| crystal | symmetry | system | experiment | method | volume [Å³ per atom] |
|---|---|---|---|---|---|
| ScAlTa2O8 | P2 | - | - | r²SCAN | 10.9 |
| Co3Fe | Pm-3m | - | - | GGA-PBE | 11.2 |
| Fe2CoNi | P4mm | - | - | GGA-PBEsol | 10.8 |
| ordered GeS1.5Te0.5 | R-3m | - | - | GGA-PBEsol | 21.2 |
| Ru2AsTe | Pmm2 | - | - | GGA-PBEsol | 18.1 |
| FeCoNi2 | F-43m | - | - | EAM (force field) | 11.3 |
| α-quartz SiO2 | P3221 | - | volume = 12.62 Å³/atom (diffraction) | SevenNet-l3i5 (machine-learned potential) | 13.4 |
| Ge5Si9 | R3m | uniaxial strain ∥ [0001]: +0.75% | - | GFN1-xTB (tight binding) | 22.8 |
| NbMoSe3Te | P3m1 | -1% (0001) biaxial strain | - | optB88-vdW | 23.0 |
| CuPt-type In0.5Ga0.5P | - | uniaxial strain ∥ [0001]: +1.5% | - | PW91 | 23.9 |
| ordered Ga0.5Al0.5As0.5Sb0.5 | R3m | - | - | PET-MAD-S 1.6 (machine-learned potential) | 25.8 |
| ordered Sn0.4Si0.6C | R3m | - | - | rev-vdW-DF2 | 13.3 |
| scandium(III) nitride (ScN) | P-6m2 | - | ScN (Fm-3m): volume = 10.94 Å³/atom (diffraction) | LDA | 11.1 |
| YSc3InN5 | Imm2 | - | - | GGA-PBEsol | 12.1 |
| Sn4GeSi3 | Pm | - | - | SevenNet-0 (machine-learned potential) | 28.0 |
| CoPtGeSi | P21 | - | - | GGA-PBE | 14.1 |